| crystal | symmetry | system | theory | average volume per atom [Å³/atom] | measured |
|---|---|---|---|---|---|
| Al₇Ni₂Nb₂Ta | Cm, No. 8 | - | SevenNet-l3i5 (machine-learned potential) | 15 | - |
| ScCs₂Cl₅ | P4/mmm, No. 123 | - | PET-OMAD-S (machine-learned potential) | 34 | - |
| ordered ScHf₂.₅Zr₀.₅N₄ | I4/mmm, No. 139 | - | GGA-PBEsol | 11 | - |
| SnCdPb₂Te₄ | P1̄, No. 2 | - | GGA-PBEsol | 31 | - |
| orthorhombic CoMnSi | - | uniaxially strained by -1% along [010] | GGA-PBEsol | 11 | unstrained CoMnSi (Pnma): volume = 12.34 Å³/atom (diffraction) |
| V₄Hf₃N₇ | C2/m, No. 12 | - | GGA-PBEsol | 10 | - |
| Pt₅CrP | P4/mmm, No. 123 | - | GGA-PBEsol | 15 | - |
| PdTa | P4/nmm, No. 129 | uniaxially strained by -2% along [100] | EAM (force field) | 17 | - |
| ordered Hf₀.₂Zr₀.₈N | I4/mmm, No. 139 | - | r²SCAN | 12 | - |
| InAl2As3 | Cm | Imm2 order | GGA-PBEsol | 24 | - |
| cubic perovskite NbKO₃ | - | uniaxially strained by +1% along [001] | r2SCAN+D3(BJ)-ATM | 13 | unstrained NbKO3 (P4mm): volume = 12.98 Å³/atom (diffraction) |
| Ti₄Zr₂GeAs₂ | Amm2, No. 38 | - | MACE-MPA-0 (machine-learned potential) | 18 | - |
| Si2C3 | R3m | - | rev-vdW-DF2 | 10 | - |
| BaNiS2O8 | R-3 | - | r²SCAN | 12 | - |
| CoB | I4₁/amd, No. 141 | under biaxial strain of -0.5% in the (001) plane | r²SCAN | 8 | unstrained CoB (Pnma): volume = 7.86 Å³/atom (diffraction) |
| GaNiTi₄N₂ | P6̄m2, No. 187 | - | BEEF-vdW | 13 | - |